Computed values

| compound | symmetry | system | theory | remark | result | measured |
|---|---|---|---|---|---|---|
| Hf2N2ClBr | - | two-dimensional structure | RPBE | doubtful | valence band maximum below the vacuum level 6.6 eV | - |
| LaGdCuO4 | Cmmm | - | SevenNet-l3i5 (machine-learned potential) | - | formation energy from the elements -2.6 eV per atom | - |
| Pb2BiTaO6 | R-3 | uniaxially strained by -1% along [11-20] | DFT (PBE) | doubtful | harmonic average of the effective mass of holes over crystal directions 0.496 m0 | - |
| CdNiO2 | R-3m | - | DFT-LDA | - | magnetization M 0.0 μ_B/atom | - |
| Pt3PdGeSi3 | Pm | - | r2SCAN meta-GGA | - | N(E) within ~0.2 eV of EF 0.242 states/eV per atom | - |
| Sn2Si3Ge5 | I-4m2 | (100) biaxial strain, ε = +3% | DFT (PBEsol) | - | E(ε) − E(0) 16.80 meV/atom; average of the two in-plane principal stresses (tension taken as positive) 3.479 GPa | - |
| V2STe2 | P-6m2 | ferromagnetic | HSE06 hybrid DFT | - | magnetization M 0.2 μ_B/atom | - |
| rutile GeO2 | - | (100) biaxial strain, ε = +2% | DFT (PBEsol) | - | computed minimum direct energy gap 1.301 eV | unstrained GeO2 (rutile, P42/mnm): optical gap 5.35 eV (direct-allowed transition) |
| CoCu | C2/m | - | DFT (PBEsol) | - | magnetization M 0.8 μ_B/atom | - |
| PbMg5S3Se3 | Cm | - | DFT-LDA | doubtful: it includes the strain energy of another functional's geometry | formation energy from the elements -1.2 eV per atom | - |
| α-WO3 | P4/nmm | (001) biaxial strain, ε = +0.8% | HSE06@PBE | - | computed energy gap 2.2 eV | unstrained WO3 (phase not stated): band gap 2.7 eV (indirect, approximate) |
| Al3P2As | I-4m2 | - | GW (G₀W₀@PBE) | - | computed energy gap 2.2 eV | - |
| NaCl-type InP | - | using the InAs cell parameters | DFT (PBEsol) | without LO-TO splitting | highest-frequency Γ mode without LO–TO splitting 109 cm⁻¹ | unstrained InP (zinc blende, F-43m): highest zone-centre phonon 302 cm⁻¹ (confocal micro-Raman) |
| TiSn2S6 | P-3m1 | - | PET-OMat-S+D3(BJ) (machine-learned potential) | without LO-TO splitting | highest-frequency Γ mode without LO–TO splitting 371 cm⁻¹ | - |
| Ta2NbCo9 | P-3m1 | uniaxial strain ∥ [11-20]: +3%, transverse dimensions constant | PET-OMat-S (machine-learned potential) | - | E(ε) − E(0) 11.85 meV/atom; σ (uniaxial, tension positive) 10.03 GPa | - |
| BeCl2 | P-3m1 | - | PBE+D3(BJ) | - | lowest optical-branch frequency at the BZ center (negative for an imaginary mode) 129.8 cm⁻¹; mean high-frequency relative permittivity 3.568 | - |